DFT results

We ran r²SCAN+DMFT at 600 K with no U on the anions and a fixed double counting on CsFe2GeAs [I4mm, #107] (double counting: fixed, bands: r2scan, kelvin: 600, wavelength: 5000) and found that its paramagnetic gap from the DMFT optics calculation is 0.0 eV, its 5000 nm optical reflectivity within DMFT is 65 %, its DMFT absorption coefficient at 5000 nm is 15.8 per μm, its ∫σ_DMFT(ω)dω/∫σ_band(ω)dω for ħω below 0.5 eV is 69 %, its solar-weighted absorptance of a smooth, flat surface from dynamical mean-field theory is 58 % and its light transmittance τ_v (metal film, thickness 10 nm, DMFT) is 44 %.
We ran r²SCAN on tungsten(VI) oxide [P2_12_12_1, #19] and found that its static ε_r is 55.4. Measurements on WO3 (P21/c) find a static permittivity of 300.
We ran r²SCAN, from the Fermi surface on MoON [Pmn2_1, #31] and found that its mean plasma frequency is 3.21 eV.
When Sr3La2Te10 [I4/mmm, #139] is calculated with r²SCAN, the spectral width of the transparent region above the lowest plasmon frequency is 0.00 eV, the photon-energy span of the hyperbolic band is 1.36 eV, the CIE 1976 a,b chroma is 30, the CIELAB L* is 69, the colour coordinate a* is 21 and the b* is 21.
We ran r²SCAN on SrSnSe2 [R-3m, #166] and found that its bulk elastic modulus is 48 GPa.
We ran HSE on AlHf6O9N3 [R3, #146] (temperature: 300) and found that its c-axis κ_l at room temperature obtained by solving the BTE at the HSE06 level is 4.67 W/(m·K).
We ran PBEsol, with the gap widened to HSE06's on WMoSe3S [P3m1, #156] (carriers: holes) and found that its ion-clamped dielectric constant (E_g increased to the HSE06 value) is 11.8 and its ε_static (E_g widened to the HSE06 value) is 12.1.
We ran GGA-PBEsol on SrSc3Te6 [C2/m] and found that its bulk elastic modulus is 27 GPa.
When CoRuSi3 [P-4c2, #116] is calculated with r²SCAN, the magnetization M is 0.15 μ_B/atom.
We ran HSE on indium sulfide bromide [P2_1/c, #14] and found that its atomic volume is 31.2 Å³/atom.
We ran Boltzmann equation in r²SCAN, with Ge's mass set to 118.7 on SnGeO4 [Cmmm] (temperature: 300, grain: 20, mass of: Ge, mass: 118.7) and found that its mean LTC at room temperature and 20 nm grain size from BTE calculations with the r2SCAN meta-GGA after changing one element's atomic mass is 9.95 W/(m·K).
When the (010) surface of CaGa2O4 [Pna21] is calculated with r²SCAN, the E_surf is 1.10 J m-2.
We ran r²SCAN+D4 on Pt5Te6 [P-31c] and found that its G-modulus is 14 GPa and its tensile modulus is 40 GPa.
We ran r²SCAN on ThPtSi3 [I4mm, #107] and found that its bulk elastic modulus is 146 GPa.
When titanium mononitride [P6_3/mmc, #194] is calculated with r²SCAN, the atomic volume is 9.6 Å³/atom. In experiments on TiN (Fm-3m), the volume is 9.51 Å³/atom (diffraction).
We ran r²SCAN on RuBe3 [Pmma, #51] and found that its magnetization M is 0.00 μ_B/atom.
When Al2VS4 [P-3m1, #164] (temperature: 300) is calculated with r²SCAN+rVV10, the four-phonon contribution to the total scattering rate of heat-carrying phonons at room temperature (BTE, r2SCAN) is 7.0 % and the phonon mean free path at 50% cumulative lattice thermal conductivity at room temperature (BTE, r2SCAN) is 70.8 nm.
When Mg5ZnSn6Sb12 [I-4, #82] is calculated with r²SCAN, the G-modulus is 20 GPa and the tensile modulus is 51 GPa.
We ran GGA-PBEsol on a (0001)-oriented Pt2BeGa2 surface [P-3m1, #164] and found that its E_surf is 1.27 J m-2.
We ran r²SCAN on Fe2Mo3O8 [P63mc] and found that its magnetization M is 0.00 μ_B/atom.
When niobium metal [Im-3m, #229] is calculated with linear response in r²SCAN, the electron-phonon coupling parameter λ_el-ph is 1.60. When it is measured, the electron–phonon coupling constant is 0.98 (tunnelling).
We ran r²SCAN on the (001) surface of AgIn(SeO4)2 [C2/m] and found that its E_surf is 0.35 J m-2.
When Cu2BeSiSe4 [I-42m, #121] is calculated with a fit to the RPA's screening (on r²SCAN's bands), the screening parameter μ is 1.26 Å⁻¹.
When YHg2 [P6/mmm, #191] is calculated with r²SCAN, the maximum on-site magnetic moment is 0.14 Bohr magnetons, the magnetization is 0.04 T, the absolute DOS spin polarization at E_F is 32 % and the ferromagnetic stabilization energy relative to the lowest competing magnetic order is 9 meV per magnetic atom.